Compound & Symmetry & System & Theory & Remark & Result & observed \\
\hline
Cl6InNa2Sc & R3 & R3-type order, 50% pairs of dissimilar atoms & DD-RSH-CAM & - & calculated band gap 5.38 eV & - \\
C12H12Cl12 & P-1 & - & HSE06 & - & calculated band gap 5.93 eV & - \\
BrCa2CrO3 & P4/nmm & - & HSE06+D3(BJ) & not the ground state & calculated band gap 3.64 eV & - \\
AuBiNa2 & Cmcm & - & LDA & doubtful: it includes the strain energy of another functional's geometry & formation energy per atom -0.37 eV/atom & - \\
C6H8B2Te4 & P-1 & - & LDA & - & average electron effective mass 1.56 m0 & - \\
Mg2Y2Pt3 & R-3m & - & r2SCAN & - & density 9.314 g/cc; average nearest-neighbor distance ⟨dNN⟩ 2.711 Å; unit-cell edge length a 4.813 Å; c-axis length 21.64 Å; Y-site bond length averaged over the 13 nearest neighbours 3.151 Å & - \\
BeMnSe2 & I-42d & - & TASK & - & net magnetization 0.00 μB per atom & - \\
NiO8Ta3 & Cm & - & MACE-MPA-0 (machine-learned potential) & - & volume per atom 13.6 Å3/atom & - \\
SrAuS2 & R-3m & - & r2SCAN & doubtful: the cell's symmetry or starting geometry may have kept it from a lower structure & formation energy per atom -0.98 eV/atom & - \\
Ni2O4Si & Fd-3m & - & MACE-MPA-0 (machine-learned potential) & - & volume per atom 9.6 Å3/atom & volume = 9.30 Å³/atom (293 K, diffraction) \\
CdSSeSn & Pmm2 & - & OFR2 & - & average DOS within approximately ±0.2 eV of the Fermi level 0.218 states/eV per atom & - \\
Ag6LaSi2 & P4/mmm & - & PET-OMAD-S (machine-learned potential) & - & bulk elastic modulus 100 GPa & - \\
Hf5Cd4Al & P4/mmm & +1.5% biaxial strain in the (001) plane & HISS & doubtful & ΔE vs. the undeformed cell 1.855 meV/atom & - \\
Zr3Pt2NiSi3 & Imm2 & on the lattice of Ti3Pt2NiSi3 & r2SCAN & - & average nearest-neighbor distance ⟨dNN⟩ 2.442 Å; Zr-site bond length averaged over the 10 nearest neighbours 2.731 Å & - \\
MoS4Se4Ti3 & P3m1 & - & rev-vdW-DF2 & - & formation energy per atom -1.11 eV/atom & - \\
Ag3Sr & R-3m & - & PET-OMat-S (machine-learned potential) & - & formation energy per atom -0.21 eV/atom & - \\